orthorhombic tin(II) sulfide (space group No. 62), As$_{\mathrm{S}}$ defect, substitution level 1/16 | PBEsol (remark: doubtful: it relaxed to a cell whose proportions differ from the given one's by over 8%) | theoretical widest gap near the Fermi level 0.367 eV | theoretical gap between filled and empty levels 0.000 eV [measured: undoped SnS (orthorhombic, Pnma): band gap = 1.1 eV (approximate)]
rhombohedral In$_3$Al$_2$N$_5$ (space group No. 166), V$_{\mathrm{In}}$ (q = 0) defect (site 1 of 2), 40 atoms/cell | r2SCAN | theoretical widest gap near the Fermi level 1.325 eV | theoretical gap between filled and empty levels 0.000 eV [measured: Al0.40In0.60N (alloy, P63mc): optical gap = 2.3 eV (film, 298 K, apparent gap, high residual carrier concentration, optical transmittance)]
trigonal Pb$_5$CdS$_6$ (space group No. 164), Cd$_{\mathrm{Pb}}$ (q = 0) defect (site 3 of 3), 36 atoms/cell | B3LYP | theoretical widest gap near the Fermi level 1.903 eV | theoretical gap between filled and empty levels 1.903 eV
chalcopyrite copper gallium telluride (space group No. 122), Ge$_{\mathrm{Cu}}$ defect, substitution level 1/16 | PBEsol | theoretical widest gap near the Fermi level 0.329 eV | theoretical gap between filled and empty levels 0.000 eV [measured: undoped CuGaTe2 (chalcopyrite, I-42d): band gap = 1.23 eV]
tetragonal Ga$_4$NAs$_2$Sb (space group No. 82), P$_{\mathrm{N}}$ defect, substitution level 1/4 | HSE06 | theoretical widest gap near the Fermi level 0.373 eV | theoretical gap between filled and empty levels 0.373 eV
monoclinic Tl$_2$Sn$_2$S$_3$ (space group No. 15) | HISS+SOC | theoretical widest gap near the Fermi level 1.311 eV | theoretical gap between filled and empty levels 1.311 eV
Re2SeTe3 (space group P-1), neutral Re-on-Se antisite, 36-atom cell | DD-RSH-CAM | theoretical widest gap near the Fermi level 0.683 eV | theoretical gap between filled and empty levels 0.683 eV | net spin moment of the cell 3 μB | largest spin moment on one atom 2.490 μB
orthorhombic In$_5$Ga$_2$P$_2$As$_5$ (space group No. 44), As$_{\mathrm{In}}$ (q = 0) defect (next to 3 As and 1 P), 28 atoms/cell | r2SCAN | theoretical widest gap near the Fermi level 0.301 eV | theoretical gap between filled and empty levels 0.301 eV
M-yttrium tantalate, Ca$_{\mathrm{Ta}}$ defect, substitution level 1/4 | HSE06 | theoretical widest gap near the Fermi level 3.123 eV | theoretical gap between filled and empty levels 0.323 eV | net spin moment of the cell 3 μB | largest spin moment on one atom 0.718 μB [measured: undoped YTaO4 (C2/c): band gap = 5.0 eV (transmittance)]
orthorhombic Zr$_2$IBr$_5$ (space group No. 38) | HSE06+D3(BJ) | theoretical widest gap near the Fermi level 1.143 eV | theoretical gap between filled and empty levels 0.840 eV
Hf2SnS4Se2 (space group P3m1) | HSE06+D3(BJ) | theoretical widest gap near the Fermi level 1.207 eV | theoretical gap between filled and empty levels 1.207 eV
trigonal In$_2$Al$_4$P$_5$Sb (space group No. 156) | HSE06 | theoretical widest gap near the Fermi level 0.998 eV | theoretical gap between filled and empty levels 0.998 eV